Compound & Symmetry & Case & Method & Remark & Result & observed \\
\hline
IrNiCuAl & No. 99 & - & vdW-DF-cx & - & DOS within ~0.2 eV of EF 0.688 states/eV per atom; average band velocity magnitude at EF 3.105 10⁵ m/s & - \\
Rb4TeSSe4 & No. 8 & +1.6% (100) biaxial strain & DFT (LDA) & - & calculated Eg 0.72 eV & - \\
Y2AuCu & No. 26 & - & DFT-HSE06 & - & DOS within ~0.2 eV of EF 0.539 states/eV per atom & - \\
Ti3TaSe8 & No. 164 & - & rev-vdW-DF2 & - & V/N 21.6 Å³/atom & - \\
Ge4Se3Te & No. 6 & -1.6% uniaxial deformation along [010] & optPBE-vdW & - & hole eff. mass (directional harmonic avg.) 0.461 m₀; strain energy 0.871 meV/atom; uniaxial stress (tension positive) -0.657 GPa & - \\
Zr10CrW & No. 2 & - & HSE12s & - & DOS within ~0.4 eV of EF 1.036 states/eV per atom & - \\
Mg2Pd2TeSeO12 & C2 & - & DFT (LDA) & - & CBM effective mass 2.05 m₀ & - \\
Ti2Mn2Ir2AlGe & No. 115 & - & DFT-r2SCAN & doubtful: the run may have ended in a false, metastable or unconverged electronic or spin state & elastic stiffness coefficient c11 73.58 GPa; elastic stiffness coefficient c12 -160.7 GPa; elastic stiffness coefficient c13 -73.29 GPa; elastic stiffness coefficient c33 -3.18 GPa & - \\
CsKAu2Cl8 & No. 5 & sheared by +3% between the [010] and [001] axes & DFT-HSE06 & - & calculated Eg 3.35 eV & - \\
MgTeMoO6 & No. 18 & - & r2SCAN+rVV10 & - & V/N 12.9 Å³/atom & volume 13.12 Å³/atom (296 K, diffraction) \\
Ge5SSe3Te & No. 160 & at 8 GPa & DFT-PBEsol & - & volume change -11.17 % & - \\
MnLi3Zn4 & P4/mmm & - & MACE-MPA-0 (machine-learned potential) & - & lowest zone-center optical phonon frequency (negative if imaginary) 53.94 1/cm & - \\
Ti6CuP2 & No. 189 & - & DFT-PBEsol & - & V/N 14.6 Å³/atom & - \\
CdGe2Br6 & No. 12 & keeping the PbGe2Br6 lattice & rev-vdW-DF2 & - & strong-absorption onset (α = 10 μm⁻¹) 3.157 eV; optical reflectance for 589 nm light 20.63 %; index of refraction at 589 nm 2.665; extinction coefficient κ (λ = 589 nm) 0.000; index of refraction at 193 nm 0.856; extinction coefficient κ (λ = 193 nm) 1.028 & - \\
Y2ScTiO6 & No. 148 & - & DFT-r2SCAN & - & net magnetization 0.10 μB per atom & - \\
V2Nb2O7 & No. 12 & keeping the V2Ti2O7 lattice & DFT-r2SCAN & - & net magnetization 0.42 μB per atom & - \\
lead selenide & No. 63 & - & r2SCAN+rVV10 & - & formation enthalpy -0.64 eV atom⁻¹ & PbSe (Fm-3m): formation enthalpy -102.93 kJ/mol, or -0.5334 eV/atom \\
MgZn2HgSTe3 & Pm & - & r2SCAN+rVV10 & - & calculated smallest valence-to-conduction band gap at the same k-point 0.642 eV & - \\
TiFe3Al2 & No. 123 & -2.4% (001) biaxial strain & AM05 & - & net magnetization 0.21 μB per atom & - \\
Zr3Ti3Sn2Ga & P-62m & - & DFT-PBEsol & - & bulk modulus 122 GPa & - \\
Cd6BeS3Te4 & No. 160 & at 8 GPa & DFT-HSE06 & - & V/N 25.6 Å³/atom & - \\
manganese carbodiimide & No. 187 & keeping the FeCN2 lattice & DFT-PBEsol & - & mean nearest-neighbor separation 1.458 Å; mean Mn-site bond distance (CN = 6) 2.109 Å & - \\
GeSc2Te4 & R-3m & - & DFT-r2SCAN & - & DOS within ~0.2 eV of EF 0.740 states/eV per atom & - \\
TaPtTe5 & No. 63 & - & rev-vdW-DF2 & - & V/N 28.0 Å³/atom & - \\